DFT results

## KBiTe2 (potassium bismuth telluride) (R-3m, no. 166), (0001) in-plane biaxial strain of +1.6%
HSE06@PBE results
calculated lowest direct bandgap: 1.692 eV

## Bi2Se3, sheet, +1% biaxial strain in its plane
GGA-PBE results
lowest zone-center optical phonon frequency (negative if imaginary): 36.71 cm⁻¹

## In3GaP4 (indium gallium phosphide) (P3m1, no. 156), uniaxial strain ∥ [1-100]: +1%
HSE06@PBE results
calculated VBM–CBM gap: 1.0 eV
experiment: In0.75Ga0.25P (P63mc): band gap = 1.6 eV (nanostructure, 10 K, photoluminescence assigned to band-to-band emission)

## TaNbC2 (tantalum niobium carbide) (Cm, no. 8)
PET-MAD-S 1.6 (machine-learned potential) results
volume per atom: 11 Å^3/atom

## MgSiN2 (P3m1), +1% biaxial strain in the (0001) plane
GGA-PBE results
low-frequency dielectric constant: 10
experiment: unstrained MgSiN2 (Pna21): static permittivity = 9.5 (powder)

## cubic KCdF3 (Pm-3m)
GGA-PBEsol results
volume per atom: 17 Å^3/atom
experiment: KCdF3 (Pnma): volume = 16.13 Å³/atom (diffraction)

## CdSiN2 (P-6m2, no. 187)
revTPSS results
remark: doubtful: it includes the strain energy of another functional's geometry
heat of formation: 1.1 eV per atom

## titanium monocarbide (TiC) (P63/mmc, no. 194)
LDA results
volume per atom: 12 Å^3/atom
experiment: TiC (Fm-3m): volume = 10.13 Å³/atom (diffraction)

## ZnMgSSe (P3m1, no. 156)
GW (G0W0 from PBE) results
calculated lowest direct bandgap: 2.844 eV

## gamma-cuprous iodide
PET-OMAD-S (machine-learned potential) results
volume per atom: 26 Å^3/atom
experiment: volume = 29.08 Å³/atom (diffraction)

## W-Ta-Ir-Pt compound WTaIrPt (Pmm2, no. 25)
MACE-MPA-0 (machine-learned potential) results
lowest zone-center optical phonon frequency (negative if imaginary): 56.31 cm⁻¹

## wurtzite cadmium(II) selenide
GGA-PBE results
calculated VBM–CBM gap: 0.5 eV
experiment: band gap = 1.8 eV (hexagonal)

## In2BP2As (I-4m2, no. 119)
GGA-PBEsol results
remark: without LO-TO splitting
highest-frequency Γ mode without LO–TO splitting: 575 cm⁻¹

## Cd2PI (R3m, no. 160)
PET-OMat-S+D3(BJ) (machine-learned potential) results
remark: without LO-TO splitting
highest-frequency Γ mode without LO–TO splitting: 305 cm⁻¹

## wurtzite mercuric sulfide (P63mc, no. 186)
PET-MAD-S 1.6 (machine-learned potential) results
remark: without LO-TO splitting
highest-frequency Γ mode without LO–TO splitting: 279 cm⁻¹
experiment: HgS (P3121): highest zone-centre phonon = 342 cm⁻¹ (Raman and infrared spectroscopy)

## Nb4AsP3 (C2, no. 5)
GGA-PBEsol results
remark: doubtful
mean density of states in a window of roughly ±0.2 eV centred on EF: 0.113 states/eV per atom

## Ru-Rh-Co-Al compound Ru3RhCo2Al6 (Cmmm, no. 65), (001) in-plane biaxial strain of +0.8%
PET-OMat-S (machine-learned potential) results
volume per atom: 13 Å^3/atom

## ZnO (P42/mnm), -2.25% uniaxial strain along [100], other dimensions held
GGA-PBEsol results
E_strain: 3.144 meV/atom
σ (uniaxial, tension positive): -3.363 GPa

## Bi2YO4Cl (P4/mmm, no. 123)
r²SCAN results
bulk modulus K: 78 GPa

## Mo3SnTe8 (molybdenum tin telluride), 2D slab
r2SCAN+rVV10 results
mean density of states in a window of roughly ±0.2 eV centred on EF: 0.385 states/eV per atom

## Sc4GaN5 (scandium gallium nitride) (I4/m, no. 87)
GGA-PBEsol results
calculated VBM–CBM gap: 0.5 eV

## HfTiO4 (I-4m2)
r2SCAN+rVV10 results
hole eff. mass (directional harmonic avg.): 2.485 m_0

## In4TeSeS2 (Pm, no. 6)
GGA-PBEsol results
me*: 0.26 m_0

## C3Si (P3m1, no. 156)
rVV10 results
heat of formation: 0.4 eV per atom